Simulation summary

According to r²SCAN+rVV10, an initially bare wurtzite ZnO(101̄0) slab with 6.0 adsorbed HCl per nm² (simulation cell with a 1.34 nm² cross-section parallel to the surface) (remark: from a provisional projection) has an average ICOHP of the Cl-Zn bonds for added Cl coordinated to 2 Zn of -1.43 eV and a mean Cl-Zn bond order (ICOBI) for added Cl bonded to 2 Zn of 0.22.
According to PBEsol (partly with r²SCAN force constants) + T-matrix and Boltzmann transport, substitutional F on the P site in zincblende aluminum phosphide (q = +2, F relaxed off-site, no electron–phonon scattering) (remark: the same calculation in r2SCAN missed its lab check on dopants that give free carriers; the defect's scattering is probably a little low) has a defect concentration giving Δκ_L/κ_L,0 = −10% at 300 K of 4.3e+18 per cm³ and a defect concentration giving Δκ_L/κ_L,0 = −50% at 300 K of 6.3e+19 per cm³.
At the RPBE on r²SCAN geometries level, Mo₂N (dimolybdenum nitride) (I4₁/amd) shows a formation energy per atom of -0.14 eV atom⁻¹. In experiments on Mo2N (I41/amd), the formation enthalpy is -69.61 kJ/mol (powder, 298 K, combustion calorimetry).
At the ωB97X-D3(BJ) level, the transition state of the gas-phase silylation MoHCp(CO)3 + SiH4 → Mo(SiH3)Cp(CO)3 + H2 (along the singlet reaction coordinate) shows a forming H–H bond length of 1.22 Å and a Mayer bond order (MBO) of the H–H bond being formed of 0.24.
According to r²SCAN-D4//ωB97X-D3(BJ), the gas-phase oxidative addition Ir(CH2CHCH2)(CO)3 + H2O → IrH(CH2CHCH2)(OH)(CO)3 (remark: the same calculation in ωB97M-V missed its lab check on activation energies) has an enthalpic barrier at 298 K from infinitely separated reactants along the singlet reaction path of 169.9 kJ mol⁻¹.
At the r²SCAN+rVV10 level, the reaction MoOF4 → MoOF3* + F* at a full inhibitor layer of acetic acid (bound by AcOH + OH* → C2H3O2* + H2O; 3.4 per nm²) on amorphous SiO₂ with 4.1 OH/nm² (cell footprint 1.45 nm²) (remark: one patch of a glass that a learned potential made; the slab has a lower form) shows a d(Mo–O) of the reacting pair at the TS of 1.96 Å, a d(F–Si) of the reacting pair at the TS of 1.66 Å, a d(Mo–F) of the reacting pair at the TS of 2.32 Å and a d(O–Si) of the reacting pair at the TS of 2.17 Å.
At the r2SCAN meta-GGA level, interstitial H in alpha-gallium nitride (charge +1, C3v symmetry, local vibrational mode: the highest of 2, mainly a stretch of N-H) shows a H→D isotope shift of the defect's harmonic vibrational frequency of -972.0 cm-1, a harmonic H/D frequency ratio with the defect's H replaced by D of 1.374 and a change in harmonic vibrational frequency upon ¹⁵N labeling of one ¹⁴N located 1.01 Å from the H of the defect of -6.8 cm-1.
According to r²SCAN+rVV10, H2O adsorbed on a full inhibitor layer of (dimethylamino)trimethylsilane (bound by SiMe3(NMe2) + H* → SiC3H9* + C2H7N; 2.5 per nm²) on amorphous HfO₂ with 6.7 OH/nm² (cell footprint 1.19 nm²) (remark: this method missed its lab check on layers' densities and losses; one patch of a glass that a learned potential made) has a molecular adsorption energy (negative if bound) of -1.02 eV.
According to a collision-limit estimate on r²SCAN-D4//PBE0-D3(BJ), the gas-phase reaction Sn(iPr)Cl3 → SnCl3 + iPr (remark: not checked against measurements) has a log10(k∞,max/s⁻¹) at 200 °C of -5.4, a log10(k∞,max/s⁻¹) at 300 °C of -1.0 and a log10(k∞,max/s⁻¹) at 400 °C of 2.1.
At the r²SCAN+rVV10 level, a near-interface C dangling bond with three Si back-bonds at SiO₂ on both polar faces of 4H-SiC, in model 4 (0.8 Å into the 4H-SiC from interface 2, the C face, (000-1), of 4H-SiC against SiO2, total charge 0, reaction: C• + H2 → C-H + H) (remark: one path at one site in one model; the same calculation in HSE06 missed its lab check) shows an IS energy referenced to the separated reactants, neutral dangling bond and gas-phase H₂ of 0.52 eV, an E_TS relative to neutral DB + H₂(g) of 0.64 eV and a reaction energy ΔE_r with non-interacting reactants and non-interacting products of 0.30 eV.
At the rev-vdW-DF2//r²SCAN+rVV10 level, the reaction BuNH2 → C4H10N* + H* (by N-H scission, opening one of the surface's Si-N bonds; BuNH2 = butylamine) on amorphous Si₃N₄ with 4.3 NH₂ and 4.3 NH per 100 Å² of surface (cell footprint 1.16 nm²) (remark: r2SCAN+rVV10 missed its lab check on barriers; its edge-sharing tetrahedra may be unusually reactive; one patch of a glass that a learned potential made; the slab has a lower form) shows a ΔE‡ (from the adsorbed state) of 1.51 eV and a transition-state energy relative to the separated reactants of 0.70 eV.
According to ωB97M-V without VV10//ωB97X-D3(BJ), gaseous LaHCl2 (name: dichlorohydridolanthanum) has a dipole moment μ of 3.88 D.
At the r²SCAN+rVV10 level, the reaction MoO2(acac)2 → MoO(acac)2* + O* (MoO2(acac)2 = bis(acetylacetonato)dioxomolybdenum) at a full inhibitor layer of acetic acid (bound by AcOH → C2H3O* + O* + ½ H2; 3.9 per nm²) on bare molybdenum(110) (cell footprint 1.54 nm²) (remark: not checked against measurements) shows a transition-state energy relative to the separated reactants of -2.68 eV, a ΔE‡ (from the adsorbed state) of 0.54 eV and a change in transition-state energy due to the inhibitor (inhibited − uninhibited, most favorable site on each) of 3.66 eV.
At the optB88-vdW//r²SCAN+rVV10 level, the reaction HfCl4 → HfCl3* + Cl* at a full inhibitor layer of ethanol (bound by EtOH → C2H5O* + ½ H2; 4.7 per nm²), less one molecule per cell, on bare copper(111) (cell footprint 1.48 nm²) (remark: not checked against measurements; the inhibitors move aside, over an unknown barrier) shows a transition-state energy relative to the separated reactants of -1.90 eV, a change in transition-state energy due to the inhibitor (inhibited − uninhibited, most favorable site on each) of -1.19 eV and a final-state energy with products adsorbed, relative to reactants at infinite separation of -1.95 eV.
At the r²SCAN with HSE06 band edges level, interstitial Ru in C (Fd-3m) (in the growth that favours it most, with chemical potentials relative to the elements of 0 eV for Ru) (remark: a lower state may be missing; not checked against measurements) shows an E_form at the VBM (q = -2) of 29.48 eV.
At the DFT (PBEsol) level, Ge (germanium) (Fd3̄m) (tensile loading in the [221] direction, uniaxial stress state) shows a σ_true at 1% tensile strain of 1.27 GPa, a σ_true at 2.5% tensile strain of 3.05 GPa, a σ_true at 5% tensile strain of 5.78 GPa, a σ_true at 7.5% tensile strain of 7.94 GPa, a σ_true at 10% tensile strain of 9.65 GPa and a σ_true at 12.5% tensile strain of 11.0 GPa.